Formula & Space group & System & Theory & Result & measured \\
\hline
CuGaGeP$_3$ & #58 & - & r2SCAN+rVV10 & mean atomic volume 19.0 Å³ per atom & - \\
Ba$_2$MgO$_3$ & #15 & (010) slab & DFT (r2SCAN) & E$_{surf}$ 0.61 J/m² & - \\
BaAu$_2$S$_2$ & #141 & (105) slab & DFT (r2SCAN) & E$_{surf}$ 0.51 J/m² & - \\
Ta$_2$VBi & #140 & - & r2SCAN+rVV10 & largest local moment 1.91 Bohr magnetons; μ_0M_s 0.00 T; absolute spin polarisation at the Fermi level 0.00 %; energy gain of the FM state over the most stable alternative spin configuration -189 meV per magnetic atom & - \\
Nb$_2$MoO$_6$ & #14 & - & DFT (r2SCAN) & D$_{calc}$ 6.06 g cm⁻³; ΔE vs. competing phases 53 meV atom⁻¹; cohesive energy 6.49 eV atom⁻¹ & - \\
AgCuPtS$_2$ & #14 & - & r2SCAN+rVV10 & D$_{calc}$ 8.30 g cm⁻³; ΔE vs. competing phases 19 meV atom⁻¹; cohesive energy 4.22 eV atom⁻¹ & - \\
pyrite-type cobalt ditelluride & - & - & DFT (r2SCAN) & mean atomic volume 21.6 Å³ per atom & CoTe2 (Pnnm): volume = 21.60 Å³/atom (diffraction) \\
Cu$_2$AuGe & #51 & - & DFT (r2SCAN) & ΔE vs. competing phases 30 meV atom⁻¹ & - \\